Experimentally, LiPtAl2 (Fm-3m) has a volume of 13.44 Å³/atom (diffraction). MS0 predicts that LiPtAl2 in No. 225 has a mean atomic volume of 13.7 Å³/atom.